Formula & Space group & Case & Method & Remark & Result & expt. \\
\hline
ordered Sn$_{0.5}$Ge$_{0.5}$ & P3m1 & - & LDA & doubtful & density of states within about 0.4 eV of the Fermi level 0.056 states/eV per atom & - \\
ordered InP$_{0.5}$Sb$_{0.5}$ & Pmm2 & Te$_{\mathrm{Sb}}$ (site 1 of 4), 25% Te & PBE & - & computed gap between filled and empty levels 0.000 eV & - \\
zincblende GaP & - & - & RPBE & - & formation energy -0.41 eV per atom & formation enthalpy -102 kJ/mol, or -0.529 eV/atom (cubic) \\
GeAsSe & - & Ge$_{\mathrm{As}}^{0}$ in a sheet, 24-atom cell & PBE & - & electron affinity 4.87 eV & - \\
In (100) & I4/mmm & 6.7 Å film & r2SCAN & - & mean distance to the nearest neighbour 3.194 Å; distance between the film's outermost nuclei 4.766 Å; shortest distance between two atoms 3.194 Å & - \\
MgHf (11$\bar{2}$0) & P$\bar{6}$m2 & 9.1 Å film & PBE & - & computed band gap 0.00 eV & - \\
ordered Mg$_{0.75}$Zn$_{0.25}$F$_2$ & Immm & V$_{\mathrm{F}}^{0}$ (site 2 of 3), 36-atom cell & PBEsol & - & net spin moment of the cell 1 μB; largest spin moment on one atom 0.254 μB & - \\
FeSb & P6$_3$/mmc & - & PBEsol & - & lattice constant a 3.950 Å; lattice constant c 4.947 Å; density 8.825 g/cm³; mean distance to the nearest neighbour 2.534 Å; shortest distance between two atoms 2.474 Å & a = 4.06 Å (hexagonal, X-ray diffraction), density 8.05 g/cm³ (hexagonal, X-ray diffraction) \\
MoWSSe$_3$ & P3m1 & Se$_{\mathrm{W}}^{0}$, 24-atom cell & GFN1-xTB (tight binding) & doubtful & computed widest gap near the Fermi level 0.303 eV & - \\
CrOBr & - & sheet & HSEsol & - & ionization potential 6.93 eV & - \\
kyanite (Al2SiO5) & P-1 & Mg substituting for Al (site 2 of 4), 1 in 8 & PBE & - & lattice constant a 5.688 Å; lattice constant b 7.243 Å; lattice constant c 7.988 Å; mean distance from the doped site to its 6 nearest neighbours 2.050 Å; change in volume per atom 1.933 % & - \\
diamond-cubic Ge (111) & Fd$\bar{3}$m & 13.1 Å film, hydrogen-capped & PBEsol & - & distance between the film's outermost nuclei other than H 10.54 Å; shortest distance between two atoms other than H 2.445 Å & - \\
SnPbLa$_2$O$_6$ & R$\bar{3}$ & In$_{\mathrm{Pb}}$, 1 in 4 & PBE+D3(BJ) & doubtful: it includes the strain energy of another functional's geometry & substitution energy 0.64 eV & - \\
ordered Ge$_{1.5}$Si$_{1.5}$N$_4$ & C2 & B$_{\mathrm{Si}}$ (site 2 of 2), 1 in 6 & PBE & - & substitution energy 2.73 eV & - \\
Al$_5$W (10$\bar{1}$0) & P6$_3$22 & 12.6 Å film & r2SCAN & - & density of states within about 0.2 eV of the Fermi level 0.312 states/eV per atom & - \\
GeBi2Te4 & R-3m & - & r²SCAN+rVV10 & - & mean electron effective mass 0.12 electron masses & - \\
ZrTiN2O & Cc & neutral Ti-on-Zr antisite, 30-atom cell, from the pure elements & r2SCAN & doubtful: it includes the strain energy of another functional's geometry & formation energy 1.14 eV & - \\
SnNbS$_3$Se & P3m1 & Nb$_{\mathrm{i}}^{0}$, 24-atom cell, from the pure elements & r²SCAN+rVV10 & doubtful: it includes the strain energy of another functional's geometry & formation energy 0.09 eV & - \\
ordered ZnS$_{0.875}$Se$_{0.125}$ & Pm & Al$_{\mathrm{Zn}}$ (site 2 of 8), 12.5% Al & PW91 & - & computed widest gap near the Fermi level 1.749 eV; computed gap between filled and empty levels 0.000 eV & - \\
YAuPb & F-43m & - & PBE & - & formation energy -0.74 eV per atom & - \\
ferroelectric orthorhombic HfO$_2$ & - & Cu$_{\mathrm{Hf}}$, 1 in 8 & PBEsol & - & net spin moment of the cell 1 μB; largest spin moment on one atom 0.298 μB & - \\
ScB$_7$N$_8$ & Cm & V$_{\mathrm{N}}^{0}$ (site 7 of 8), 48-atom cell & rev-vdW-DF2 & doubtful & net spin moment of the cell 0.994 μB & - \\
Cu$_6$Ca$_2$P$_5$ & I4/mmm & Te$_{\mathrm{P}}$ (site 1 of 3), 10% Te & PBEsol & - & density of states within about 0.4 eV of the Fermi level 0.308 states/eV per atom & - \\
Ta$_2$O$_5$ & Pmmn & - & MACE-MPA-0 (machine-learned potential) & doubtful & volume 14.2 Å³ per atom & Ta2O5 (Pmmm): volume 12.73 Å³/atom (diffraction) \\